First-principles data

W2C (Pnnm, No. 58) by r2SCAN => rigidity modulus 176 GPa, modulus of elasticity in tension 452 GPa, transverse contraction ratio 0.29, calculated density 16.9 g/cc, B 351 GPa, universal elastic anisotropy index 0.16 [lab value: W2C (Fe2N type): Young's modulus 421 GPa; W2C (P-31m): Poisson's ratio 0.286 (polycrystal); W2C (phase not stated): density 17.15 g/cm³ (given as specific gravity)]
Sc2Ge (Pnma, No. 62) by r2SCAN => volume per atom 20.2 Å3/atom
AgSn(SO4)2 (R-3) by r2SCAN => net magnetization 0.00 μB per atom
MoPt14Zn (P4/mmm, No. 123) by r2SCAN => real part of the relative permittivity at 633 nm -23, imaginary relative permittivity (2nk) at 633 nm 30
La2Pd3PtAl2 (P3m1, No. 156) by r2SCAN => interband part of Im ε(ω) at a photon energy of 0.5 eV 84, interband part of Im ε(ω) at a photon energy of 0.75 eV 46, interband part of Im ε(ω) at a photon energy of 1 eV 30, interband part of Im ε(ω) at a photon energy of 1.25 eV 17, interband part of Im ε(ω) at a photon energy of 1.5 eV 11, interband part of Im ε(ω) at a photon energy of 2 eV 9.2
kyanite (Al2SiO5) (P-1, No. 2) by r2SCAN => rigidity modulus 134 GPa, modulus of elasticity in tension 327 GPa, transverse contraction ratio 0.22, calculated density 3.67 g/cc, B 191 GPa, universal elastic anisotropy index 0.32 [lab value: shear modulus 96.6 GPa (kyanite, 298 K), Poisson's ratio 0.241 (polycrystal, 97.6% dense, ultrasonic Vp/Vs at 0.2 GPa), density 3.67 g/cm³ (kyanite, 293 K), bulk modulus 193 GPa (kyanite, K' = 4); Al2SiO5 (sillimanite, Pnma): Young's modulus 236 GPa (single crystal, isotropic average)]
Sr2SmCu2GaO7 (Ima2) by r2SCAN => hole effective mass along the b axis 0.33 m0, mh* along c 0.50 m0
PbGaPuO5 (C2/c, No. 15) by r2SCAN+U => mean Bader atomic volume of lead 22.3 Å³, mean Bader atomic volume of gallium 9.2 Å³, mean Bader atomic volume of plutonium 14.6 Å³, mean Bader atomic volume of oxygen 15.3 Å³
FeIrB (Fdd2) by r2SCAN => Fermi-level density of states g(EF) in the presence of SOC 0.45 per eV per atom, cohesive energy Ec including the spin-orbit interaction 5.91 eV atom⁻¹
Sr3Rh2O6 (R-3c, No. 167) by r2SCAN shifted to the HSE06 gap => refractive index perpendicular to the c axis at 589 nm 2.23, index of refraction along c at a wavelength of 589 nm 2.72
Rb4Pa3NpS12 (Im-3m, No. 229) by r2SCAN+rVV10 => net magnetization 0.05 μB per atom
C6H16ClN (P31c, No. 159) by r2SCAN+rVV10 => bulk modulus 13 GPa
NaLaOsH6 (F-43m, No. 216) by HSE06 => calculated min. direct gap 3.94 eV, calculated band-gap energy (incl. SOC) 3.46 eV, calculated SOC-corrected minimum direct gap 3.72 eV
MnZr4S8 (R-3m, No. 166) by r2SCAN => Vzz(Mn) 0.46 ×10²¹ V/m², EFG asymmetry (Mn) 0.32, unsigned quadrupole coupling constant (QCC) of Mn 3.71 MHz, highest-frequency Mn NQR line 1.09 MHz
Ca2IrGa6 (C2/m, No. 12) by r2SCAN => unscreened Drude plasma frequency ħω_p 3.62 eV, lowest of the three principal unscreened plasma energies 3.29 eV, energy of the lowest-lying plasmon 14.14 eV, plasmonic FOM (−Re ε/Im ε) at 633 nm 0.10, opaque-surface solar absorptance α_sol 40 %, T_vis of a 10 nm film 18 %
Ca2CrRuO6 (P21/c, No. 14) by r2SCAN+U => E_form -2.48 eV atom⁻¹
FeV2Se4 (Cm) by r2SCAN => E_above_hull 25 meV per atom, E_coh per atom 4.26 eV atom⁻¹, calculated density 5.85 g/cc
Mn6FePt (P4/mmm, No. 123) by r2SCAN => partial DOS of Mn 3d states at EF per eV and Mn atom 0.43, partial DOS of Fe 3d states at EF per eV and Fe atom 0.56, partial DOS of Pt 5d states at EF per eV and Pt atom 0.093
Rb2K3IrO6 (C2/m) by r2SCAN => largest spin magnetic moment in an atom-centered sphere 0.73 μB
CrMn2Pt9 (P4/mmm, No. 123) by r2SCAN => calculated band-gap energy (incl. SOC) 0.00 eV
Sr3N2 (R-3c, No. 167) by r2SCAN => bulk modulus 58 GPa
CrMn2B4 (Immm, No. 71) by r2SCAN => resistivity–mean free path product along the worst axis 15.7 ×10⁻¹⁶ Ω m², transport spin polarization -3 %
Nb2V4Zn3N3 (C2/c) by r2SCAN => Vzz(Nb) 2.00 ×10²¹ V/m², EFG asymmetry (Nb) 0.22, unsigned quadrupole coupling constant (QCC) of Nb 15.5 MHz, highest-frequency Nb NQR line 2.57 MHz
CsCe2Br6 (P-31m, No. 162) by r2SCAN+U => unsigned quadrupole coupling constant (QCC) of Br 42.9 MHz, highest-frequency Br NQR line 21.6 MHz